Calculated properties

1. PtK₂As₂ in No. 63: r2SCAN+SOC computed smallest direct gap 0.440 eV
2. GaSnAgF₆ in No. 149, P = 15 GPa: rMGGAC computed smallest direct gap 2.608 eV
3. ZrSe₃ in No. 11, (001) biaxial strain, ε = +3%: HSE06+D3(BJ) computed smallest direct gap 1.334 eV, energy relative to the unstrained cell 16.81 meV/atom, mean in-plane stress, positive in tension 3.747 GPa
4. GeSi₅ in No. 10: HSE06 computed smallest direct gap 1.262 eV
5. SbOF in Pna21: HSE06+D3(BJ) computed smallest direct gap 4.942 eV
6. InGa4PAs4 in R3m, at 3 GPa: DD-r2SCANH computed smallest direct gap 1.187 eV
7. CuAu-ordered AlGaN₂, P = 2.5 GPa: r2SCAN computed smallest direct gap 3.452 eV
8. tetragonal InTlTe₂, P = 1.5 GPa: HSE06 computed smallest direct gap 0.998 eV
9. InGa3P4 in Pm: LDA computed smallest direct gap 0.980 eV
10. ScLiRb₂Cl₆ in No. 225: CAM-B3LYP computed smallest direct gap 8.516 eV
11. delafossite AlAgO₂ in No. 166, P = 6 GPa: LC-ωPBE computed smallest direct gap 9.067 eV
12. Pb₃BaTe₄ in No. 65: MN15 computed smallest direct gap 2.631 eV
13. Zn₂HgBeMg₂Te₆ in No. 5: HLE16 computed smallest direct gap 1.901 eV
14. KBiSTe in R3m: vdW-DF3-opt2 computed smallest direct gap 1.393 eV
15. AlIn₃As₂Sb₂ in No. 35, uniaxial strain ∥ [010]: -0.5%: r2SCAN computed smallest direct gap 0.313 eV
16. InScO3 in R32, on the lattice of InGaO3: HISS computed smallest direct gap 6.200 eV
17. AlB₃As₄ in No. 160: HSE06 computed smallest direct gap 1.669 eV
18. TlSe₃Cl in No. 160: r2SCAN computed smallest direct gap 1.420 eV
19. CdS in No. 186: LDA computed smallest direct gap 1.187 eV; vs measured: CdS (sphalerite, F-43m): band gap = 2.42 eV (298 K)
20. MgPb₂SSe₂ in No. 44, uniaxial strain ∥ [100]: +0.75%: HSE06 computed smallest direct gap 1.709 eV
21. VLaO₄ in No. 88, input structure in space group C2/c: LDA computed smallest direct gap 3.277 eV
22. Si₂Se in No. 63, P = 2 GPa: HSE06 (remark: doubtful) computed smallest direct gap 0.373 eV
23. Zn₃Cd₂S₂Se₃ in No. 44, (001) biaxial strain, ε = +1%: r2SCAN computed smallest direct gap 1.499 eV
24. tetragonal TiPbO₃ in No. 99, (100) biaxial strain, ε = +1%: HISS computed smallest direct gap 4.434 eV
25. BeTe in P42/mnm, +1% uniaxial strain along [110]: HISS+SOC computed smallest direct gap 2.902 eV; vs measured: unstrained BeTe (zinc blende, F-43m): smallest direct gap = 4.1 eV (300 K, optical reflection)
26. GeSe₂ in No. 122: HSE06 computed smallest direct gap 2.788 eV; vs measured: GeSe2 (P21/c): band gap = 2.74 eV (at an unstated temperature)
27. Tl₂MgSe₄ in No. 166, in the unit cell of MgIn₂Se₄: HSE06+D3(BJ) computed smallest direct gap 0.737 eV
28. SnSrO₂ in No. 59: r2SCAN+D3(BJ) computed smallest direct gap 1.416 eV
29. SnBrI₃ in No. 4: HSE06+D3(BJ) computed smallest direct gap 2.778 eV
30. CdI2-type SiS2 in P-3m1: r2SCAN+D4 computed smallest direct gap 2.346 eV
31. BaGe₂Br₆ in No. 12: rVV10 computed smallest direct gap 2.439 eV
32. VAlO₄ in No. 63, in the unit cell of ScVO₄: HSE06 computed smallest direct gap 4.358 eV